Simulation summary

Task: estimate the HSE06 result for Mg₂ZnWO₆ (R3, no. 146).
Answer: theoretical band gap 4.5 eV

Q: What does HSE06 give for Hf₇SiO₁₆ (P1, no. 1)?
A: The theoretical band gap is 6.1 eV.

Task: estimate the DD-RSH-CAM result for MgAl₂O₄ spinel.
Answer: theoretical band gap 9.3 eV

Q: What does HSE06 give for Cu₂Hg₃S₄ (C2/c, no. 15)?
A: The theoretical band gap is 0.8 eV.

Task: estimate the HSE06 result for NaSrP (P-62m).
Answer: theoretical band gap 2.0 eV

Q: What does HSE06 give for LiSbO₃ (R-3, no. 148)?
A: The theoretical band gap is 4.9 eV.

Task: estimate the optB88-vdW result for CoTaTe2 (P21/c).
Answer: theoretical band gap 0.0 eV

Task: estimate the r2SCANh result for Sr₂₄HfTi₇O₄₀ (I-4m2, no. 119).
Answer: theoretical band gap 4.3 eV

Task: estimate the HSE06 result for PrHfSbO₆ (P312, no. 149) (remark: 4f levels left out).
Answer: theoretical band gap 5.2 eV

Task: estimate the HSEsol result for Al₃₂Si₁₆Te₁₅S (P-4, no. 81).
Answer: theoretical band gap 1.5 eV

Q: What does r2SCAN give for Zn₃Sn₄VP₁₆O₄₈ (P2, no. 3)?
A: The theoretical band gap is 2.2 eV.

Task: estimate the r2SCANh result for NaLi₃Nb₈O₂₂ (P1, no. 1).
Answer: theoretical band gap 4.1 eV

Task: estimate the HSE06 result for CaNi₂F₆ (Pbcn, no. 60).
Answer: theoretical band gap 6.3 eV

Task: estimate the DD-r2SCANH with spin-orbit coupling result for MgZn₂S₃ (Cc, no. 9).
Answer: theoretical band gap 4.5 eV

Task: estimate the HSE06 result for InGaBr4 (P2/c).
Answer: theoretical band gap 3.7 eV

Task: estimate the r2SCAN result for ordered Mg₀.₈Zn₀.₂Se (P2₁, no. 4).
Answer: theoretical band gap 3.1 eV

Q: What does DD-r2SCANH with spin-orbit coupling give for Ti₃GeO₈ (C222, no. 21)?
A: The theoretical band gap is 4.4 eV.

Task: estimate the HSE06 result for LiTl₃O₂ (C2/m, no. 12).
Answer: theoretical band gap 1.3 eV

Q: What does HSE06 give for AgCrSe₂ (R3m, no. 160)?
A: The theoretical band gap is 1.2 eV.
In the lab, it shows a band gap of 0.5 eV (ordered layered phase, single crystal, optical conductivity from reflectivity).

Task: estimate the r2SCAN+rVV10 result for Heusler Rh2CuSn (Fm-3m).
Answer: theoretical band gap 0.0 eV

Task: estimate the DD-r2SCANH with spin-orbit coupling result for Ca₅(AsO₄)₃Cl (P6₃, no. 173).
Answer: theoretical band gap 7.2 eV

Q: What does HSE06 give for KTlGeTe₅ (I4/mcm, no. 140)?
A: The theoretical band gap is 0.3 eV.

Q: What does HSE06 give for BiOS (Cmce)?
A: The theoretical band gap is 1.1 eV.

Task: estimate the HSE06 result for columbite-(Mn) (MnNb₂O₆).
Answer: theoretical band gap 3.8 eV

Task: estimate the HSE06 result for MgSb₂Se₄ (C2/m, no. 12).
Answer: theoretical band gap 1.6 eV

Task: estimate the HSE06 result for Pb₃O₄ (Pbam, no. 55).
Answer: theoretical band gap 1.9 eV
Experimentally, Pb3O4 (red lead, P42/mbc) has a band gap of 2.14 eV.

Task: estimate the r2SCAN+rVV10 result for Pb₂Ti₃O₈ (C2/m, no. 12).
Answer: theoretical band gap 1.9 eV

Q: What does r2SCAN give for Bi₇Ru₁₆NbO₄₈ (P-31m, no. 162)?
A: The theoretical band gap is 0.1 eV.

Task: estimate the HSE06+D3 result for ZnBeSi₂N₄ (I-4, no. 82).
Answer: theoretical band gap 4.8 eV

Task: estimate the HSE06+D3 result for PbZnC8O8N12H20Cl4 (P-1).
Answer: theoretical band gap 5.3 eV

Q: What does DD-r2SCANH with spin-orbit coupling give for AgMg₂AlS₄ (I-42m, no. 121)?
A: The theoretical band gap is 4.4 eV.

Task: estimate the HSE06 result for zinc-blende ZnSe.
Answer: theoretical band gap 2.5 eV
Experimentally, it has a band gap of 2.82 eV.